Simulation summary

CsCu₄S₃ (space group No. 123); DFT-PBEsol; volume 18 Å³/atom
BaSr2Ti3O9 (space group P4/mmm); DFT-r2SCAN; volume 12 Å³/atom
Zn₃BN₃ (space group No. 123); DFT-PBEsol; volume 10 Å³/atom
Ta₄ZnAlN₂ (space group No. 187); DFT-PBEsol; volume 14 Å³/atom
Pb₄MgS₅ (space group No. 166), P = 2 GPa; HISS; volume 24 Å³/atom
Sc2HfZrTi4Sb4 (space group Amm2); rev-vdW-DF2; volume 20 Å³/atom
SrBaSSe (space group R3m); DFT-r2SCAN; volume 32 Å³/atom
Pb₂SSe (space group No. 122); DFT (LDA); volume 35 Å³/atom
Ba2Rh2Si3Ge3 (space group C2); PET-OMAD-S (machine-learned potential); volume 20 Å³/atom
RhPt₃ (space group No. 221); DFT-r2SCAN; volume 15 Å³/atom
D022 VPt3 (space group I4/mmm), -0.75% uniaxial strain along [110]; MEAM (force field); volume 14 Å³/atom [experiment: unstrained VPt3 (I4/mmm): volume = 14.58 Å³/atom (diffraction)]
YZrCu2 (space group Fm-3m); DFT-HSE06 (remark: doubtful); volume 19 Å³/atom